- Ti2WAl3 (Cmmm): rev-vdW-DF2 volume 15.7 Å³/atom
- chalcopyrite-type zinc silicon phosphide, +1.6% [100] uniaxial strain: GGA-PBEsol volume 18.8 Å³/atom
- Cu3VS3Se (R3m), +1.5% uniaxial strain along [11-20]: PET-OMat-S (machine-learned potential) volume 20.5 Å³/atom
- Hf2AsTe2 (C2/m): rVV10 volume 26.6 Å³/atom
- orthorhombic Ba2MgSe3 (Immm, No. 71): HSE volume 31.0 Å³/atom
- tetragonal Ti3WAl2 (P4/mmm, No. 123): HSE volume 16.0 Å³/atom
- tetragonal PdCu4 (I4/m, No. 87), +2.25% [001] uniaxial strain: r2SCAN+SOC volume 12.3 Å³/atom; vs expt.: unstrained PdCu4 (P42/m): volume = 12.44 Å³/atom (diffraction)
- tetragonal hafnium silicate (HfSiO4) (I41/amd, No. 141): PET-OMAD-S (machine-learned potential) volume 10.7 Å³/atom; vs expt.: volume = 10.73 Å³/atom (diffraction)